First-principles data

Calculations on FeNiHf2O6 in R3 with CHGNet 0.3.0 (machine-learned potential) yield a mean atomic volume of 11.8 Å3/atom.
Calculations on PtMo₃Se₈ in Pmm2 with rVV10 yield a mean atomic volume of 21.8 Å3/atom.
With optB88-vdW, we obtain for hcp Pb in P63/mmc a mean atomic volume of 32.7 Å3/atom. When it is measured, the volume is 29.31 Å³/atom (diffraction).
Calculations on cadmium germanium phosphide chalcopyrite with DFT (PBE) yield a mean atomic volume of 23.1 Å3/atom. Experiment gives it a volume of 22.15 Å³/atom (diffraction).
With CHGNet 0.3.0 (machine-learned potential), we obtain for L10 CuNi in P4/mmm a mean atomic volume of 11.2 Å3/atom.
With DFT (PBEsol), we obtain for W₃GeSi₅ in Cm a mean atomic volume of 13.7 Å3/atom.
With SevenNet-0 (machine-learned potential), we obtain for InAl₂AsBi₂ in Cm a mean atomic volume of 31.5 Å3/atom.
With PBE+U+D3(BJ), we obtain for rutile hafnia a mean atomic volume of 12.7 Å3/atom. When HfO2 (P21/c) is measured, the volume is 11.53 Å³/atom (diffraction).
With PET-OMat-S (machine-learned potential), we obtain for VO₂ (vanadium dioxide) in Pnma (remark: doubtful: it relaxed to a cell whose proportions differ from the given one's by over 8%) a mean atomic volume of 16.6 Å3/atom. In the lab, VO2 (P21/c) shows a volume of 9.79 Å³/atom (diffraction).
With SCAN, we obtain for rock-salt PbSe in Fm-3m a mean atomic volume of 29.1 Å3/atom. Experimentally, it has a volume of 28.45 Å³/atom (120 K, diffraction).
Calculations on MoN in P63/mmc with DFT (PBE) yield a mean atomic volume of 10.1 Å3/atom. Experimentally, MoN (P63mc) has a volume of 10.01 Å³/atom (diffraction).
Calculations on sudovikovite (platinum diselenide) with rev-vdW-DF2 yield a mean atomic volume of 20.6 Å3/atom. Experiment gives it a volume of 20.18 Å³/atom (diffraction).
With LAK, we obtain for In4SbAs2P in P-42m a mean atomic volume of 30.9 Å3/atom.
Calculations on CaGa₂Sb₂ in R3̄m with DFT (PBE) yield a mean atomic volume of 28.8 Å3/atom.
Calculations on Li₃Ga₂AlS₃O₃ in P1 with WC yield a mean atomic volume of 13.1 Å3/atom.
With r2SCAN meta-GGA, we obtain for NbTa₃Se₈ in C2/m a mean atomic volume of 22.4 Å3/atom.
With SevenNet-l3i5 (machine-learned potential), we obtain for α-silver gallium oxide a mean atomic volume of 12.6 Å3/atom. In experiments on AgGaO2 (Pna21), the volume is 13.59 Å³/atom (293 K, diffraction).
Calculations on CsK₄ in C2/m with WC yield a mean atomic volume of 67.0 Å3/atom.
With SevenNet-l3i5+D3(BJ) (machine-learned potential), we obtain for hexagonal La2O2S in P-3m1 a mean atomic volume of 19.5 Å3/atom. As measured, it has a volume of 19.70 Å³/atom (diffraction).
Calculations on rhombohedral cadmium metastannate with MACE-MPA-0 (machine-learned potential) yield a mean atomic volume of 13.5 Å3/atom.
Calculations on CsRbSnIBr5 in Imm2 with PET-OMAD-S (machine-learned potential) yield a mean atomic volume of 35.8 Å3/atom.
Calculations on B2 potassium chloride with DFT (PBE) yield a mean atomic volume of 28.1 Å3/atom. In experiments on KCl (Fm-3m), the volume is 30.94 Å³/atom (diffraction).
With MACE-MPA-0 (machine-learned potential), we obtain for CSi₃ in P3m1 a mean atomic volume of 14.6 Å3/atom.
Calculations on GaAl3As2SbP in Pm with SevenNet-0 (machine-learned potential) yield a mean atomic volume of 24.1 Å3/atom.